wurtzite ZnSe by PET-OMat-S (machine-learned potential) → atomic volume 23.6 A^3/atom [experimental value: volume = 22.39 Å³/atom (diffraction)]
tetragonal WSi2 in I4/mmm by PBEsol → atomic volume 13.4 A^3/atom [experimental value: volume = 13.48 Å³/atom (diffraction)]
CuAu-ordered Ga₂SbAs, (1+1) SL by r2SCAN → atomic volume 25.7 A^3/atom
tetragonal sodium silver chloride NaAgCl₂ in P4/mmm, (3+3) SL by PET-MAD-S 1.6+D3(BJ) (machine-learned potential) → atomic volume 21.2 A^3/atom
hexagonal W-Ru-Co compound WRu₂Co in P6̄m2 by PBE → atomic volume 13.8 A^3/atom
BaSrHfZrO6 in R-3m, 2 + 2 superlattice by CHGNet 0.3.0 (machine-learned potential) → atomic volume 14.8 A^3/atom
tetragonal GaCuSeS in P4̄, (2+2) SL by PBE → atomic volume 20.8 A^3/atom
trigonal MoWSeSTe₂ in P3m1, (1+1) SL by LDA → atomic volume 20.7 A^3/atom
monoclinic SnGeSi₂O₈ in Pm, (2+2) SL by PBEsol → atomic volume 9.3 A^3/atom
4H-ZnS in P63mc by Stillinger-Weber (force field) → atomic volume 19.7 A^3/atom [experimental value: volume = 19.81 Å³/atom (4-layer polytype, diffraction)]
monoclinic PtTiSiGe in P2₁, (2+2) SL by PET-OMAD-S (machine-learned potential) → atomic volume 15.7 A^3/atom
cinnabar-type CdTe in P3221 by PBE → atomic volume 32.3 A^3/atom [experimental value: CdTe (F-43m): volume = 34.01 Å³/atom (diffraction)]
orthorhombic iron nickel boride FeNiB₂ in Pmc2₁, (1+1) SL by MACE-MPA-0 (machine-learned potential) → atomic volume 7.9 A^3/atom
SiGeN2O in Cm, 1 + 1 superlattice by LDA → atomic volume 12.6 A^3/atom
KLaHf2O6 in P4/mmm by MACE-MPA-0+D3(BJ) (machine-learned potential) → atomic volume 13.8 A^3/atom
orthorhombic Ga₂Al₂P₃As in Amm2, (1+1) SL by PET-OMat-S (machine-learned potential) → atomic volume 21.5 A^3/atom
cubic SiGeO₄ in F4̄3m, (1+1) SL by r2SCAN → atomic volume 18.8 A^3/atom
rocksalt TiN in Fm3̄m by PBE → atomic volume 9.6 A^3/atom [experimental value: volume = 9.51 Å³/atom (diffraction)]
orthorhombic Ca₂Sr₂As₂O in Cmm2, (2+2) SL by MACE-MPA-0+D3(BJ) (machine-learned potential) → atomic volume 24.8 A^3/atom
orthorhombic Ni₂PdPt₃CoFe in Pmm2, (2+2) SL by EAM (force field) → atomic volume 12.8 A^3/atom
C15 V₂Hf by PBEsol → atomic volume 15.7 A^3/atom [experimental value: volume = 16.97 Å³/atom (diffraction)]
AlGaN2 in Pmn21, 2 + 2 superlattice by PBE → atomic volume 11.2 A^3/atom
rhombohedral bismuth scandium aluminum oxide Bi₂ScAlO₆ in R3, (2+2) SL by PBEsol → atomic volume 12.3 A^3/atom
trigonal WMoS₃Se in P3m1, (1+1) SL by GFN1-xTB (tight binding) → atomic volume 17.7 A^3/atom
tetragonal InAlB₂Sb₄ in P4̄m2, (2+2) SL by MACE-MPA-0 (machine-learned potential) (remark: doubtful: it relaxed to a cell whose proportions differ from the given one's by over 8%) → atomic volume 24.7 A^3/atom
trigonal GaIn₂As₂Sb in P3m1 by PET-MAD-S 1.6 (machine-learned potential) → atomic volume 28.6 A^3/atom
tetragonal zirconium titanium nitride ZrTiN₂ in P4/nmm, (2+2) SL by PBE → atomic volume 11.0 A^3/atom
tetragonal strontium calcium hydride SrCaH₄ in P4/mmm, (1+1) SL by PBE → atomic volume 15.3 A^3/atom
rhombohedral AlGaAsP in R3m, (4+4) SL by PBE+D3 → atomic volume 21.9 A^3/atom
orthorhombic platinum palladium silicide PtPdSi₂ in Pmc2₁ by PBE → atomic volume 15.3 A^3/atom
triclinic Co-Ir-Ni-Cu compound Co₂Ir₂NiCu₃ in P1, (2+2) SL by PBE → atomic volume 12.4 A^3/atom
triclinic hafnium zirconium tin oxide HfZrSn₂O₈ in P1̄, (1+1) SL by r2SCAN → atomic volume 12.4 A^3/atom